First-principles data

According to r2SCAN+rVV10, rhombohedral Sc3CuC [R-3c] has a density of 4.05 g/cm³, an energy above competing phases of 47 meV/atom, a cohesive energy of 5.31 eV/atom and a states at Fermi level of 0.96 per eV per atom. According to DFT-r2SCAN, rhombohedral Al2Si3C3N2 [R3m] has a magnetic moment of 0.00 μB/atom. At the DFT-r2SCAN level, monoclinic ordered Zr0.5Ti0.5O2 [Pc] shows a formation energy of -3.52 eV/atom. In the lab, ZrTiO4 (orthorhombic alpha-PbO2 type, disordered, Pbcn) shows a formation enthalpy of -2015 kJ/mol (powder, 298 K, oxide-melt solution calorimetry with tabulated oxide enthalpies). According to r2SCAN+rVV10, rhombohedral Ba2AcPaO6 [R-3] has a volume of 18.4 Å³/atom. At the r2SCAN with independent particles and HSE06's gap level, Hg2Sb4O5Br4 [P21/c] shows an electronic permittivity by independent particles of 4.63, a Abbe number of 12.4, a spread of the onset of absorption between polarisations of 0.15 eV and a limiting solar efficiency of a film 500 nm thick of 1.6 %. At the DFT-r2SCAN level, rhombohedral CaZrAl4 [R-3m] shows a magnetic moment of 0.00 μB/atom. According to DFT-r2SCAN, tetragonal SrAg4In2 [I4/mmm] has a formation energy of -0.22 eV/atom. At the DFT-r2SCAN level, tetragonal CaPd2Ge2 [I4/mmm] shows a mean absorption of a small sphere in water from 700 to 1350 nm of 6.9 μm² per μm³ and a mean absorption of a small sphere in water from 400 to 700 nm of 28.5 μm² per μm³. At the DFT-PBE level, Ba3Ca3HgSn2 [P-62m] shows a magnetic moment of 0.00 μB/atom. At the DFT-r2SCAN level, monoclinic Y3InSb4O16 [P2/c] shows an electron effective mass of 0.51 m_e. At the DFT-r2SCAN level, tetragonal KTlAl2Te4 [I-4] shows a density of 4.70 g/cm³, an energy above competing phases of 53 meV/atom and a cohesive energy of 3.11 eV/atom. According to r2SCAN+rVV10, tetragonal Ca3SnTe4 [I4/mmm] has a volume of 32.1 Å³/atom. At the DFT-r2SCAN level, rhombohedral Cs2LiGaF6 [R3m] (remark: without LO-TO splitting) shows a highest zone-center phonon of 514 cm-1. According to DFT-HSE06, orthorhombic Sr2BeTiO5 [Imma] has a calculated band gap of 3.08 eV. According to r2SCAN+rVV10, AuAlI4Br2 [I4/mcm] has a density of 5.71 g/cm³, an energy above competing phases of 314 meV/atom, a cohesive energy of 2.29 eV/atom and a states at Fermi level of 0.56 per eV per atom. At the DFT-r2SCAN level, rhombohedral LiPtH2 [R-3m] shows a phonon-limited resistivity at 300 K along the best direction of 2.99 μΩ cm, a ratio of the highest to the lowest resistivity by direction of 182.90, a phonon-limited resistivity at 77 K by Ziman's formula in r2SCAN of 0.80 μΩ cm, a rise of the phonon-limited resistivity with temperature at 300 K in r2SCAN of 0.36 % per K, a Drude lifetime of the electrons at 300 K in r2SCAN of 34.7 fs and a plasma energy in r2SCAN of 5.61 eV.